Relaxed structures from a DFT study of C on O's site in MgAl2O4 (Fd-3m)

They can include metastable forms and reference structures, such as a clean host or a free molecule. Learned potentials proposed many of the starting structures, and made any amorphous part.

A periodic cell (Al24CMg12O47, charge +6), relaxed in r2SCAN with forces of up to 0.22 eV/Å left:
84
Lattice="-8.0847 -4.0424 4.0424 -4.0424 4.0424 8.0847 -4.0424 8.0847 -4.0424" pbc="T T T"
Al -2.06 4.006 -1.984
Al -4.016 6.035 -1.986
Al -6.048 8.079 -1.917
O -5.929 6.139 -1.841
C -9.435 5.598 -0.476
O -4.025 6.153 -0.084
O -9.895 4.445 -0.003
Al -5.817 6.06 0.01
O -5.906 7.921 -0.031
Al -2.022 2.076 0.069
Al -7.947 3.846 0.06
O -6.185 4.189 0.127
O -8.421 6.104 0.097
O -3.876 1.912 0.171
Mg -11.828 4.531 0.519
Mg -7.186 1.069 0.928
Mg -7.153 8.99 0.977
O -10.198 1.866 1.847
O -3.831 0.147 1.946
O -7.979 4.204 1.883
O -6.147 5.964 1.857
O -2.074 1.939 1.975
O -8.091 -0.134 2.141
O -5.942 2.056 2.144
Al -3.934 2.066 2.065
Al -6.005 4.026 2.05
Al -7.898 6.046 2.149
O -8.333 7.84 2.12
O -12.198 3.895 2.22
O -4.136 3.961 2.156
O -5.89 -2.102 2.441
Mg -5.61 -0.15 2.43
Mg -9.164 3.055 3.035
Mg -4.977 6.98 3.073
O -8.199 -1.84 3.948
O -9.984 -0.085 3.916
O -5.941 4.003 3.936
O -8.321 6.108 3.914
O -10.07 7.892 3.885
O -4.154 2.19 3.995
Al -4.03 4.06 4.048
Al -8.102 0.049 4.083
Al -6.102 2.106 4.068
Al -12.071 4.04 4.088
Al -8.161 8.029 4.076
O -6.243 8.022 4.136
O -7.958 10.04 4.136
O -6.196 0.175 4.211
O -7.998 1.976 4.158
O -10.193 4.223 4.217
O -12 5.96 4.243
Al -10.139 6.071 4.345
Mg -11.042 0.992 5.084
Mg -7.125 5.043 5.093
Mg -11.131 9.089 5.118
O -6.215 2.007 5.946
Al -14.141 7.879 5.932
O -8.014 8.18 5.932
O -7.964 0.149 5.977
O -11.987 4.135 6.048
Al -6.114 0.218 6.065
Al -8.103 2.079 6.06
Al -10.09 4.052 6.141
O -3.806 4.215 6.147
Al -12.169 5.99 6.107
O -9.993 2.177 6.181
O -10.249 5.964 6.157
O -14.11 6.11 6.239
O -5.993 6.168 6.199
O -8.213 3.973 6.272
O -12.293 7.935 6.267
Mg -5.098 2.999 7.014
Mg -9.015 -1.015 7.093
Mg -9.016 7.082 7.163
Al -10.044 2.008 7.964
O -8.172 2.126 8.009
O -12.397 6.163 8.006
Al -7.99 4.047 8.141
Al -14.199 5.759 8.077
O -10.166 0.154 8.236
O -9.958 3.865 8.227
O -11.897 1.903 8.339
O -5.987 4.18 8.265
Al -12.268 2.042 10.16

A periodic cell (Al24CMg12O47, charge +5, atomic moments summing to 0.7 μB), relaxed in r2SCAN with forces of up to 0.19 eV/Å left:
84
Lattice="-8.0847 -4.0424 4.0424 -4.0424 4.0424 8.0847 -4.0424 8.0847 -4.0424" pbc="T T T"
Al -4.022 6.027 -2.003
O -5.927 6.141 -1.858
Al -6.06 8.081 -1.93
C -9.624 5.63 -0.284
O -9.922 4.246 -0.062
O -4.045 6.148 -0.091
Al -7.971 3.916 0.03
Al -5.849 6.05 -0.003
O -5.917 7.92 -0.04
Al -2.039 2.076 0.061
O -6.169 4.179 0.132
O -8.356 5.895 0.128
O -3.891 1.923 0.173
Mg -11.704 4.654 0.632
Mg -7.167 1.091 0.946
Mg -7.133 9.013 0.995
O -10.204 1.871 1.849
O -7.956 4.16 1.911
O -6.145 5.964 1.854
O -3.842 0.15 1.953
O -2.077 1.946 1.977
O -8.096 -0.124 2.144
Al -3.947 2.066 2.078
Al -6.011 4.022 2.051
Al -7.911 6.028 2.082
O -8.328 7.841 2.101
O -5.928 2.064 2.153
O -12.216 3.889 2.221
O -4.13 3.965 2.175
Mg -5.596 -0.248 2.453
Mg -9.15 3.042 3.031
Mg -4.982 6.992 3.066
O -8.244 -1.829 3.945
O -9.998 -0.074 3.911
O -5.937 4.001 3.943
O -8.32 6.108 3.874
O -10.065 7.888 3.87
O -4.147 2.185 3.998
Al -8.11 0.059 4.079
Al -6.088 2.108 4.068
Al -12.081 4.032 4.088
Al -4.022 4.059 4.085
Al -8.146 8.036 4.053
O -6.229 8.052 4.126
O -7.965 10.006 4.128
O -6.197 0.192 4.207
O -7.994 1.977 4.172
O -10.194 4.212 4.199
O -11.991 5.948 4.218
Al -10.132 6.068 4.329
Mg -11.059 0.995 5.087
Mg -7.126 5.053 5.075
Mg -11.131 9.093 5.106
O -8.012 8.168 5.923
O -7.96 0.147 5.977
O -6.201 2.02 5.959
O -11.986 4.14 6.031
Al -14.111 7.966 6.005
Al -6.101 0.227 6.058
Al -8.093 2.087 6.067
Al -10.091 4.052 6.123
O -3.842 4.212 6.088
Al -12.166 6.016 6.103
O -10.233 5.95 6.134
Al -6.099 8.056 6.086
O -9.992 2.178 6.182
O -14.098 6.142 6.228
O -5.99 6.179 6.185
O -12.24 7.918 6.226
O -8.216 3.983 6.264
Mg -5.075 3.029 7.044
Mg -9.031 -0.997 7.116
Mg -9.029 7.084 7.153
Al -10.044 2.009 7.973
O -8.168 2.134 7.998
O -12.362 6.175 7.997
Al -7.999 4.056 8.142
Al -14.182 5.812 8.07
O -9.953 3.867 8.234
O -10.159 0.169 8.261
O -11.896 1.924 8.325
O -6.031 4.186 8.261
Al -12.245 2.039 10.158
O -9.971 1.867 10.542

A periodic cell (Al24CMg12O47, atomic moments summing to 1.1 μB), relaxed in r2SCAN with forces of up to 0.16 eV/Å left:
84
Lattice="-8.0847 -4.0424 4.0424 -4.0424 4.0424 8.0847 -4.0424 8.0847 -4.0424" pbc="T T T"
Al -4.058 6.058 -2.005
O -5.977 6.16 -1.892
O -9.995 3.893 -0.153
O -4.154 6.176 -0.094
O -5.959 7.976 -0.096
Al -2.046 2.028 -0.009
Al -8.1 4.056 0.015
Al -6.059 6.067 0.011
O -3.944 1.907 0.116
O -6.178 4.16 0.123
O -7.965 5.966 0.127
Mg -11.291 4.89 0.845
Mg -7.076 1.015 1.018
Mg -7.073 9.107 1.001
O -3.952 0.1 1.925
O -10.226 1.919 1.914
O -2.143 1.905 1.914
O -7.963 4.166 1.925
O -6.156 5.964 1.926
Al -10.11 0.011 2.028
Al -2.048 -0.012 2.036
Al -4.048 2.017 2.028
Al -6.059 4.046 2.024
C -10.128 6.059 2.009
O -8.203 -0.102 2.127
O -5.958 2.137 2.131
O -12.29 3.894 2.144
O -4.153 3.93 2.133
Al -8.036 6.094 2.051
O -8.182 8.008 2.15
Mg -9.117 3.06 3.02
Mg -5.046 7.089 3.044
Mg -5.08 -1.029 3.062
O -8.25 -1.905 3.887
O -10.01 -0.103 3.935
O -4.163 2.134 3.935
O -5.956 3.937 3.934
Al -8.091 -0.003 4.046
Al -6.08 2.032 4.034
Al -4.043 4.039 4.04
Al -12.125 4.054 4.04
O -8.179 6.2 3.959
O -9.988 8.007 3.953
O -7.992 1.924 4.145
Al -10.088 6.092 4.098
Al -8.08 8.106 4.058
O -6.182 0.131 4.155
O -10.215 4.164 4.176
O -12.011 5.964 4.174
O -6.176 8.206 4.157
O -7.981 10.015 4.158
Mg -11.118 1.015 5.063
Mg -7.079 5.045 5.057
Mg -11.137 9.106 5.065
O -6.188 1.933 5.949
O -7.981 0.129 5.956
O -3.938 4.149 5.954
O -12.014 4.159 5.962
O -10.211 5.963 5.979
O -7.981 8.205 5.962
Al -6.052 0.058 6.084
Al -8.102 2.036 6.055
Al -10.113 4.046 6.08
Al -12.126 6.067 6.081
O -10.003 2.136 6.179
O -8.203 3.939 6.183
O -14.03 6.159 6.164
O -5.979 6.186 6.158
O -12.234 7.976 6.181
Mg -9.075 -1.03 7.059
Mg -5.071 3.029 7.066
Mg -9.096 7.089 7.092
O -8.202 2.133 7.973
O -10.003 3.931 7.985
O -12.234 6.177 7.985
Al -10.108 2.017 8.088
Al -8.096 4.038 8.095
Al -14.145 6.058 8.083
O -10.213 0.1 8.186
O -12.02 1.907 8.193
O -6.181 4.149 8.199
O -10.223 1.903 9.993
Al -10.102 -0.013 10.089
Al -12.145 2.028 10.091

A periodic cell (Al24CMg12O47, charge +4), relaxed in r2SCAN with forces of up to 0.23 eV/Å left:
84
Lattice="-8.0847 -4.0424 4.0424 -4.0424 4.0424 8.0847 -4.0424 8.0847 -4.0424" pbc="T T T"
Al -4.046 6.018 -2.059
O -5.958 6.13 -1.932
O -9.962 3.933 -0.099
O -4.123 6.13 -0.15
O -5.908 7.969 -0.143
Al -2.051 1.999 -0.02
Al -8.071 4.061 0.043
Al -6.017 6.029 -0.042
O -3.969 1.91 0.117
O -6.171 4.141 0.139
O -7.96 5.966 0.178
Mg -11.208 4.939 0.892
Mg -7.052 1 1.036
Mg -7.01 9.074 1.006
O -3.971 0.07 1.906
O -2.176 1.821 1.865
O -10.224 1.893 1.914
O -6.008 5.943 1.898
Al -2.053 -0.054 1.981
Al -10.093 -0.006 2.022
Al -4.071 1.965 2.023
Al -5.996 4.009 2.026
O -7.963 4.202 1.959
Al -7.776 6.051 2.023
O -8.188 -0.103 2.122
O -12.24 3.876 2.088
O -8.166 7.892 2.097
O -5.966 2.11 2.172
O -4.093 3.879 2.173
C -11.378 6.612 2.557
Mg -9.077 2.998 3.037
Mg -4.96 7.133 3.014
Mg -5.046 -1.022 3.065
O -11.969 6.132 3.641
O -8.167 6.155 3.847
O -8.196 -1.918 3.913
Al -8.081 -0.048 3.944
O -5.959 3.916 3.943
O -9.956 7.914 3.855
O -9.963 -0.129 3.98
Al -6.063 2.036 4.038
O -4.146 2.103 3.977
Al -12.11 3.924 3.96
Al -7.994 8.093 4.043
Al -4.074 4.063 4.09
O -10.225 4.251 4.084
O -6.143 8.194 4.123
O -7.97 9.967 4.107
Al -9.908 6.056 4.23
O -6.189 0.07 4.26
O -8 1.822 4.25
Mg -11.131 0.988 5.045
Mg -7.011 5.084 5.05
Mg -11.146 9.1 5.016
O -12.034 4.275 5.824
O -7.972 8.152 5.913
O -6.24 1.946 5.993
O -3.938 4.165 5.982
O -10.282 6.016 5.958
O -7.919 -0.376 6.138
Al -5.866 0.215 6.053
O -10.005 2.155 6.137
Al -8.119 2.251 6.053
Al -10.149 4.061 6.069
O -8.249 4.05 6.13
O -13.995 6.187 6.157
O -5.953 6.196 6.18
O -12.215 7.967 6.18
Al -12.14 6.104 6.262
Mg -9.59 -0.976 7.064
Mg -5.048 3.067 7.091
Mg -9.085 7.099 7.104
O -8.213 2.141 7.904
O -10.036 3.946 7.938
Al -10.13 2.055 8.11
Al -8.117 4.076 8.096
Al -14.143 6.067 8.11
O -12.232 6.183 8.058
O -12.03 1.93 8.199
O -6.217 4.133 8.165
O -10.256 0.187 8.269
O -10.217 1.943 10.022
Al -10.103 0.037 10.131
Al -12.131 2.02 10.092

A periodic cell (Al52CMg26O103, charge +6), relaxed in r2SCAN with forces of up to 0.12 eV/Å left:
182
Lattice="12.1271 4.0424 0 4.0424 0 12.1271 0 -12.1271 4.0424" pbc="T T T"
Mg 9.153 0.997 1.04
O 4.135 0.169 1.84
O 1.924 -2.168 1.871
O 10.003 -2.123 1.9
O 12.209 0.098 1.87
Al 1.983 -4.11 2.047
Al 8.078 -2.019 2.015
Al 6.129 -0.017 2.029
O 3.872 -4.19 2.125
O 6.14 -1.883 2.087
O 7.976 -0.098 2.111
Al 12.131 2 2.085
O 10.244 2.136 2.147
Mg 7.081 -5.059 3.049
Mg 2.998 -1.003 3.021
Mg 11.088 -0.999 3.056
O 6.2 -8.245 3.949
O 3.895 -5.949 3.949
O 2.089 -4.146 3.914
O 10.215 -4.116 3.92
O 7.942 -1.894 3.912
O 6.151 -0.078 3.887
Al 8.138 -8.073 4.022
O 11.994 -5.914 3.954
Al 4.028 -4.034 4.046
Al 6.045 -2.021 4.026
Al 8.084 0.009 4.041
O 12.038 2.126 3.96
O 8.22 -6.196 4.141
Al 1.983 -5.994 4.103
Al 10.073 -6.001 4.086
Al 12.095 -4.014 4.114
O 5.931 -3.924 4.121
O 4.135 -2.109 4.133
O 8.187 1.926 4.139
Al 10.113 2.018 4.061
O 3.674 -10.059 4.156
O 10.182 -7.951 4.156
O 1.871 -7.939 4.247
O 12.208 -2.113 4.187
O 9.973 0.122 4.16
O 1.935 0.15 4.173
Mg 0.243 -11.752 4.46
Mg 5.011 -7.124 5.01
Mg 9.052 -3.019 5.048
Mg 5.022 0.981 5.02
Mg 13.129 1.008 5.1
O 5.976 -10.193 5.851
O 8.238 -7.997 5.909
O 4.145 -3.909 5.942
O 5.945 -2.121 5.933
O 8.149 0.133 5.942
O 9.99 -6.169 5.971
O 1.879 -6.068 5.993
Al 6.05 -4.058 6.033
O 12.239 -3.92 6.003
O 9.967 1.921 5.961
Al 8.096 2.026 6.031
Al 4.224 -10.113 6.132
O 3.809 -8.325 6.123
Al 10.105 -8.083 6.127
Al 1.976 -7.852 6.084
Al 8.071 -6.079 6.061
O 6.147 -5.996 6.134
Al 4.056 -2.015 6.056
Al 12.044 -1.974 6.082
Al 10.065 0.009 6.077
Al 14.138 4.021 6.118
O 12.049 -8.204 6.236
O 7.951 -4.175 6.159
O 2.154 -1.897 6.19
O 10.155 -1.907 6.184
O 3.942 -0.079 6.209
O 11.963 -0.095 6.183
Mg 7.122 -9.077 7.044
Mg 7.087 -1.034 7.037
Mg 11.112 -5.067 7.106
Mg 3.049 -4.997 7.085
O 3.824 -10.069 7.899
O 2.075 -8.304 7.896
O 6.145 -4.196 7.949
O 10.224 -8.195 8.003
Al 6.033 -6.091 8.03
O 7.938 -6.004 7.963
O 3.967 -1.877 8.016
O 11.967 -1.913 7.978
O 10.16 -0.121 7.99
Al 4.001 -8.104 8.078
Al 12.136 -8.086 8.113
O 5.89 -8.035 8.126
O 4.099 -6.232 8.149
Al 8.061 -4.087 8.067
Al 10.068 -2.03 8.086
Al 4.028 -0.009 8.069
Al 12.086 0 8.074
Al 14.135 1.995 8.066
O 12.271 -6.169 8.226
O 9.96 -3.944 8.206
O 8.131 -2.148 8.225
O 14.013 0.107 8.166
O 5.982 0.151 8.238
O 12.22 1.914 8.165
Al 1.987 -10.12 8.342
Mg 9.075 -7.091 9.107
Mg 5.046 -3.091 9.069
Mg 13.083 -3.059 9.064
Mg 9.076 1.008 9.118
O 14.006 1.857 9.929
Al 6.036 -8.09 10.019
O 4.114 -8.035 9.972
O 12.256 -7.975 10.021
O 5.893 -6.229 9.967
O 8.154 -3.977 9.998
O 9.95 -2.149 10.026
Al 6.082 -0.201 9.983
O 12.208 0.106 9.971
Al 12.138 2.011 10.041
O 14.05 -6.182 10.125
Al 3.98 -6.079 10.051
Al 10.094 -4.078 10.108
Al 8.096 -2.127 10.087
Al 14.104 -0.037 10.057
O 6.121 -9.977 10.156
O 7.906 -8.194 10.236
Al 12.083 -6.08 10.16
O 10.197 -5.978 10.222
O 3.905 -4.156 10.193
O 12.006 -4.172 10.222
O 14.208 -1.933 10.168
O 4.273 0.159 10.21
O 10.217 2.108 10.25
O 6.146 -1.96 10.306
O 7.934 -0.159 10.314
Mg 15.068 2.904 11.002
Mg 11.103 -9.097 11.105
Mg 7.07 -5.157 11.076
Mg 11.143 -1.042 11.074
Mg 3.056 -9.103 11.212
Al 6.076 -10.11 11.944
O 3.84 -5.954 11.932
O 7.928 -10.025 12.019
O 11.994 -5.956 12.035
O 10.198 -4.171 12.012
O 14.236 -0.099 11.977
O 12.152 2.134 11.992
O 14.293 -8.187 12.085
Al 8.11 -8.095 12.136
Al 10.097 -6.079 12.136
Al 3.969 -4.095 12.096
Al 12.103 -4.053 12.132
O 7.901 -2.002 12.07
Al 14.09 -2.028 12.094
O 6.27 0.375 12.104
Al 10.362 2.028 12.087
O 6.157 -8.262 12.213
O 9.993 -7.995 12.247
O 8.188 -6.193 12.25
O 5.89 -4.093 12.233
Al 6.062 -2.322 12.151
O 12.219 -2.137 12.234
O 4.222 -1.981 12.236
Al 8.264 -0.271 12.172
O 9.998 0.161 12.2
O 14.041 -3.936 12.269
O 4.249 -10.227 12.38
Mg 4.907 -6.979 13.019
Mg 13.098 -7.069 13.14
Mg 9.113 -3.126 13.188
O 8.233 -7.963 14.049
O 12.208 -3.915 14.046
O 10.01 -6.173 14.054
Al 3.889 -10.081 14.203
Al 10.107 -8.092 14.158
Al 8.14 -6.051 14.16
Al 14.087 -4.002 14.161
O 4.098 -8.227 14.292
O 12.034 -8.214 14.267
O 6.145 -6.109 14.289
O 14.22 -5.918 14.259
O 6.239 -10.193 14.581
Mg 6.442 -8.217 14.561
C 6.729 -10.588 15.702

A periodic cell (Al52CMg26O103, charge +5, atomic moments summing to 0.7 μB), relaxed in r2SCAN:
182
Lattice="12.1271 4.0424 0 4.0424 0 12.1271 0 -12.1271 4.0424" pbc="T T T"
Mg 9.15 0.992 1.035
O 1.925 -2.165 1.879
O 10.01 -2.121 1.899
O 4.163 0.131 1.883
O 12.223 0.093 1.875
Al 1.999 -4.094 2.038
Al 8.084 -2.02 2.018
Al 6.113 -0.032 2.023
O 3.889 -4.184 2.122
O 6.16 -1.899 2.102
O 7.977 -0.099 2.114
Al 12.135 1.994 2.081
O 10.243 2.13 2.149
Mg 7.08 -5.053 3.045
Mg 3.01 -1.01 3.023
Mg 11.093 -0.997 3.053
O 6.198 -8.247 3.944
O 3.907 -5.943 3.948
O 2.1 -4.146 3.912
O 10.211 -4.109 3.922
O 7.956 -1.894 3.918
O 6.164 -0.081 3.895
Al 8.136 -8.077 4.026
O 11.965 -5.91 3.965
Al 4.038 -4.032 4.046
Al 6.057 -2.019 4.034
Al 8.086 0.009 4.041
O 12.039 2.12 3.961
O 8.217 -6.196 4.141
Al 1.992 -5.999 4.085
Al 10.071 -6.001 4.081
Al 12.097 -4.012 4.108
O 5.94 -3.924 4.133
O 4.146 -2.11 4.143
O 8.188 1.927 4.141
Al 10.115 2.016 4.062
O 3.758 -10.282 4.155
O 10.169 -7.957 4.164
O 1.881 -7.922 4.23
O 12.213 -2.107 4.185
O 1.94 0.146 4.176
O 9.979 0.121 4.161
Mg 0.278 -11.73 4.482
Mg 5.015 -7.126 5.008
Mg 5.019 0.981 5.012
Mg 9.057 -3.016 5.058
Mg 13.141 1.008 5.096
O 5.976 -10.193 5.85
O 8.235 -7.996 5.915
O 4.151 -3.908 5.946
O 5.954 -2.118 5.946
O 8.157 0.132 5.947
O 9.984 -6.171 5.974
O 1.889 -6.07 5.986
Al 6.055 -4.054 6.042
O 12.248 -3.923 5.995
O 9.974 1.925 5.961
Al 8.1 2.026 6.033
Al 4.21 -10.132 6.079
O 3.809 -8.328 6.105
Al 10.105 -8.085 6.127
Al 1.985 -7.857 6.068
Al 8.07 -6.078 6.065
O 6.146 -5.995 6.137
Al 4.064 -2.01 6.064
Al 12.059 -1.972 6.08
Al 10.072 0.011 6.079
Al 14.151 4.023 6.125
O 12.044 -8.209 6.24
O 7.954 -4.175 6.164
O 2.159 -1.897 6.19
O 10.171 -1.904 6.183
O 3.951 -0.075 6.222
O 11.975 -0.093 6.181
Mg 7.116 -9.088 7.039
Mg 11.118 -5.07 7.101
Mg 3.055 -4.997 7.086
Mg 7.085 -1.019 7.061
O 3.825 -10.067 7.876
O 2.08 -8.303 7.889
O 10.225 -8.197 8.007
Al 6.038 -6.086 8.032
O 7.94 -5.999 7.969
O 6.148 -4.19 7.957
O 3.967 -1.886 8.013
O 11.984 -1.914 7.975
O 10.174 -0.115 7.988
Al 4.007 -8.111 8.063
Al 12.141 -8.091 8.115
O 5.896 -8.032 8.123
O 4.106 -6.235 8.148
Al 8.068 -4.077 8.074
Al 10.079 -2.029 8.088
Al 4.04 -0.013 8.108
Al 12.095 0 8.076
Al 14.146 1.997 8.069
O 12.278 -6.173 8.223
O 9.971 -3.947 8.203
O 8.149 -2.151 8.214
O 14.02 0.107 8.168
O 12.231 1.914 8.17
Al 1.997 -10.123 8.336
O 5.984 0.157 8.259
Mg 9.078 -7.088 9.108
Mg 5.066 -3.066 9.084
Mg 13.095 -3.059 9.067
Mg 9.077 1.014 9.117
O 14.013 1.86 9.934
Al 6.04 -8.094 10.015
O 4.121 -8.038 9.967
O 12.262 -7.974 10.022
O 5.903 -6.23 9.968
O 8.163 -3.961 10.001
O 9.972 -2.155 10.015
O 12.217 0.105 9.975
Al 12.143 2.011 10.049
O 14.058 -6.18 10.121
Al 3.993 -6.078 10.054
Al 10.098 -4.07 10.108
Al 8.104 -2.088 10.092
Al 6.114 -0.118 10.05
Al 14.115 -0.034 10.061
O 6.124 -9.979 10.159
O 7.908 -8.192 10.233
Al 12.091 -6.078 10.161
O 10.203 -5.976 10.223
O 3.916 -4.155 10.188
O 12.015 -4.174 10.222
O 14.224 -1.933 10.171
O 4.233 0.148 10.172
O 10.233 2.11 10.236
O 6.154 -1.929 10.296
O 7.978 -0.166 10.268
Mg 15.072 2.909 11.01
Mg 11.112 -9.097 11.109
Mg 7.073 -5.138 11.077
Mg 11.136 -1.037 11.083
Mg 3.067 -9.104 11.214
O 3.861 -5.948 11.937
Al 6.081 -10.12 11.954
O 7.938 -10.019 12.008
O 12.001 -5.954 12.037
O 10.204 -4.167 12.015
O 14.249 -0.1 11.978
O 12.14 2.132 11.996
O 14.293 -8.187 12.083
Al 8.113 -8.092 12.134
Al 10.101 -6.073 12.138
Al 3.991 -4.073 12.097
Al 12.111 -4.048 12.132
Al 6.086 -2.261 12.145
O 7.927 -1.956 12.062
Al 14.105 -2.025 12.098
Al 8.218 -0.161 12.146
O 6.24 0.194 12.06
Al 10.337 2.015 12.08
O 6.166 -8.268 12.22
O 9.999 -7.992 12.244
O 8.189 -6.191 12.246
O 5.912 -4.054 12.229
O 12.231 -2.135 12.233
O 4.209 -2.014 12.237
O 10.008 0.152 12.207
O 14.05 -3.932 12.265
O 4.253 -10.217 12.379
Mg 4.925 -6.979 13.033
Mg 13.111 -7.063 13.144
Mg 9.107 -3.092 13.168
O 8.242 -7.967 14.047
O 12.221 -3.918 14.044
O 10.012 -6.176 14.053
Al 3.927 -10.084 14.215
Al 10.115 -8.094 14.156
Al 8.135 -6.053 14.158
Al 14.101 -4.006 14.159
O 4.086 -8.217 14.297
O 12.042 -8.209 14.269
O 6.16 -6.097 14.282
O 14.235 -5.915 14.258
O 6.18 -10.268 14.589
Mg 6.469 -8.314 14.571
C 6.529 -10.55 15.896

A periodic cell (Al24CMg12O47, charge +6), relaxed in r2SCAN with forces of up to 0.19 eV/Å left:
84
Lattice="-8.0847 -4.0424 4.0424 -4.0424 4.0424 8.0847 -4.0424 8.0847 -4.0424" pbc="T T T"
Al -4.116 6.003 -2.043
Al -6.099 8.062 -1.985
O -6.018 6.169 -1.897
O -4.239 6.079 -0.156
O -5.923 7.996 -0.076
Al -2.031 2.007 0.043
O -10.021 3.92 -0.021
Al -6.12 6.068 -0.006
Al -8.125 4.074 0.125
O -3.945 1.941 0.17
O -6.214 4.171 0.167
O -8.019 6.003 0.224
Mg -6.383 9.834 0.338
Mg -11.234 4.97 1.009
Mg -7.064 0.979 1.091
O -3.991 0.104 1.94
O -6.05 5.958 1.926
O -10.291 1.868 1.988
Al -4.118 1.965 2.037
Al -6.021 4.087 2.021
O -8.012 4.248 2.027
Al -10.09 0.002 2.061
O -2.181 1.875 2.15
O -5.987 2.202 2.148
Al -7.839 6.097 2.072
O -8.207 -0.095 2.205
O -12.266 3.884 2.178
O -4.039 3.87 2.247
O -8.168 7.885 2.271
O -10.646 6.226 2.467
C -11.069 7.404 2.807
Mg -5.074 -1.046 3.039
Mg -9.141 3.003 3.03
Mg -4.997 7.124 3.052
Al -6.301 2.214 3.935
O -5.978 4.004 3.931
O -10.572 7.785 3.931
O -8.176 -1.89 3.99
Al -8.023 -0.032 4.015
Al -12.156 3.793 4.038
O -8.188 6.202 3.955
O -6.148 0.198 4.124
O -4.266 2.018 4.121
Al -7.862 8.086 4.067
O -8.012 9.934 4.147
O -9.937 -0.145 4.235
Al -4.11 4.095 4.159
O -10.299 4.152 4.165
Al -9.88 5.896 4.239
O -6.081 8.2 4.213
O -8.061 1.873 4.259
Mg -11.27 1.057 4.999
Mg -7.028 5.094 5.144
Mg -11.296 9.175 5.186
Al -4.988 0.842 5.31
O -6.154 2.045 5.932
O -12.04 4.238 5.879
O -8.019 8.134 5.924
O -3.954 4.17 6.024
O -10.305 5.981 5.961
Al -8.036 2.153 6.128
Al -10.153 3.995 6.126
O -7.886 -0.011 6.168
O -9.996 1.972 6.227
O -8.267 3.985 6.169
O -13.975 6.164 6.225
Al -14.158 8.078 6.16
O -5.958 6.225 6.263
O -12.245 7.946 6.293
Mg -9.864 -0.302 6.405
Al -12.124 6.079 6.399
Mg -9.132 7.093 7.136
Mg -5.062 3.109 7.185
O -8.213 2.169 7.974
O -10.052 3.93 7.972
Al -8.119 4.083 8.131
O -12.003 1.912 8.238
Al -10.125 2.041 8.165
Al -14.16 6.071 8.164
O -12.251 6.191 8.172
O -10.242 -0.072 8.278
O -6.202 4.198 8.264
O -10.203 1.878 10.017
Al -12.13 2.025 10.16
